Benchmark for C12H18NiO4 (P-1)

Volume: lab: 9.21 Å³/atom (293 K, diffraction) | calculated: r²SCAN+rVV10 8.36 Å³/atom